First-principles data

crystal & symmetry & system & theory & remark & result & measured \\
\hline
Ag2AlGaO4 & P-6m2, no. 187 & ε_biax = +1.6% in the (10-10) plane, all other strains zero & PET-OMat-S (machine-learned potential) & - & energy relative to the unstrained cell 6.895 meV/atom; mean in-plane stress, positive in tension 5.561 GPa & - \\
YScGaN3 & Imm2 & - & GW (G₀W₀@PBE) & - & calculated smallest direct gap 2.505 eV & - \\
CuAu-type As2GaIn & - & - & PBE & - & energy relative to the Cm structure 5.44 meV/atom & - \\
cubic perovskite CsCdF3 & Pm-3m & - & PBEsol & - & volume 18 Å³ per atom & - \\
InIrLi2 & F-43m, no. 216 & - & PBEsol & - & formation energy -0.2 eV per atom & - \\
CrMnO8V2 & C2/m, no. 12 & biaxial ε∥ = -0.5%, (001) plane & PBE & - & magnetic moment 0.6 μB per atom & - \\
Cu2LaSb4Y & P4mm, no. 99 & +2.4% [100] uniaxial strain & r2SCAN & - & density of states within about 0.2 eV of the Fermi level 0.325 states/eV per atom; energy relative to the unstrained cell 4.021 meV/atom; uniaxial stress, positive in tension 2.019 GPa & - \\
CdMgO6Sn2 & R3, no. 146 & biaxial ε∥ = +0.75%, (10-10) plane & PBEsol+D3 & - & hole mass (harmonic mean over directions) 2.183 m_e & - \\
wurtzite AlP & - & - & GFN1-xTB (tight binding) & - & volume 22 Å³ per atom & - \\
Mn3Pd & Pmm2, no. 25 & - & LDA & - & density 10.13 g/cm³; mean distance to the nearest neighbour 2.416 Å; lattice constant a 2.531 Å; lattice constant b 3.979 Å; lattice constant c 4.415 Å; mean distance from the Mn site to its 12 nearest neighbours 2.501 Å & - \\
O4TiV & I-4m2, no. 119 & +4.5% shear deformation between [110] and [001] & PBE & - & magnetic moment 0.2 μB per atom & - \\
t-Te & - & biaxial ε∥ = +0.75%, (0001) plane & PBEsol+D3 & - & volume 32 Å³ per atom & unstrained Te (P3121): volume 33.99 Å³/atom (diffraction) \\
AuInAsCl & P3m1 & - & PBE+rVV10L & doubtful & mean Fermi velocity 3.984 10⁵ m/s & - \\
HfO2 & P3121 & - & HSE06@PBE & - & calculated band gap 6.0 eV & HfO2 (phase not stated): band gap 6.0 eV (gate oxide) \\
InBPAs & P3m1 & -1.6% biaxial strain in the (10-10) plane & PET-OMAD-S (machine-learned potential) & - & energy relative to the unstrained cell 5.781 meV/atom; mean in-plane stress, positive in tension -3.028 GPa & - \\
L12 Al3Sc & Pm-3m, no. 221 & - & PBEsol+SOC & - & density of states within about 0.2 eV of the Fermi level 0.316 states/eV per atom & - \\
Al2Sn & I4/mmm, no. 139 & - & PBE+D3(BJ) & - & volume 20 Å³ per atom & - \\
Pt3Si8Ta5 & Pm, no. 6 & - & LDA & - & calculated band gap 0.0 eV & - \\
Se3W & P4/ncc, no. 130 & - & PET-OMAD-S (machine-learned potential) & doubtful: it includes the strain energy of another functional's geometry & formation energy 0.0 eV per atom & - \\
anti-NiAs-type NNb & - & biaxial ε∥ = -1%, (10-10) plane & PBEsol & - & density of states within about 0.2 eV of the Fermi level 0.201 states/eV per atom; mean Fermi velocity 4.959 10⁵ m/s; energy relative to the unstrained cell 4.891 meV/atom; mean in-plane stress, positive in tension -7.305 GPa & - \\
CGeTiW & R3m, no. 160 & - & PET-MAD-S 1.6 (machine-learned potential) & without LO-TO splitting & highest zone-center phonon 646 cm⁻¹ & - \\
InAlSb2 & P-4m2 & - & GW (G₀W₀@PBE) & - & calculated smallest direct gap 0.867 eV & - \\
O6Pb2SnZr & P4/mmm, no. 123 & - & LDA & - & electron effective mass 0.28 electron masses & - \\
hexagonal perovskite Cl3NiRb & - & ε_biax = -3% in the (0001) plane, all other strains zero & PET-OMat-S (machine-learned potential) & - & energy relative to the unstrained cell 6.560 meV/atom; mean in-plane stress, positive in tension -1.515 GPa & - \\